Computed values

| Crystal | Space group | System | Theory | Remark | Result | expt. |
|---|---|---|---|---|---|---|
| LiH$_2$AsO$_4$ | Pna2$_1$ | - | the RPA on the volume (on r2SCAN's orbitals) | - | volume by the RPA 11.41 Å³ per atom | volume = 11.31 Å³/atom (diffraction) |
| Sr$_3$B$_2$S$_6$ | C2/c | - | r²SCAN | - | energy of formation -1.61 eV/atom | - |
| Na$_2$SnBr$_4$ | Cmmm | - | r2SCAN+rVV10 | - | shear modulus 10 GPa; Young's modulus 24 GPa | - |
| Sr(SCN)$_2$ | C2/c | - | derived from diffusion Monte Carlo on cohesion (with LDA's fixed nodes) and from the RPA on formation and cohesion (on r2SCAN's orbitals) | - | shortfall of the RPA's cohesive energy 0.24 eV per atom | - |
| V$_3$Si$_2$O$_8$ | Cmce | - | r²SCAN | - | density 4.30 g/cm³; energy above competing phases 15 meV/atom; cohesive energy 6.30 eV/atom | - |
| La$_2$RuC$_4$ | Ibam | - | r²SCAN | - | bulk modulus 129 GPa | - |
| Zr$_3$ZnO | Cmcm | - | r²SCAN | - | net moment 0.00 μB/atom | - |
| Ti5SnSb2 | I4/mcm | temperature: 300 | Boltzmann equation in PBEsol | without scattering by electrons; metallic, and in good metals electrons carry most of the heat; the lattice part leaves out scattering by electrons, so may be too high | mean lattice thermal conductivity at 300 K by the Boltzmann equation in PBEsol 3.39 W/(m K); lattice thermal conductivity in its worst direction at 300 K by the Boltzmann equation in PBEsol 3.16 W/(m K); ratio of the best direction's lattice thermal conductivity to the worst's at 300 K by the Boltzmann equation in PBEsol 1.11 | - |
| quadruple perovskite SrCu$_3$Fe$_4$O$_{12}$ | - | - | r²SCAN | - | energy of formation -1.44 eV/atom | - |
| V$_8$MoCr$_2$ | C2/m | - | r²SCAN | the magnetic order is undecided | largest atomic moment 0.29 μB; magnetisation 0.05 T; size of the spin polarisation at Fermi level 2 % | - |
| ScHBr$_2$ | Immm | - | HSE06 | - | calculated band gap 3.42 eV | - |
| NaGaS$_2$ | I-42d | - | HSE06 | - | calculated least direct gap 3.80 eV | - |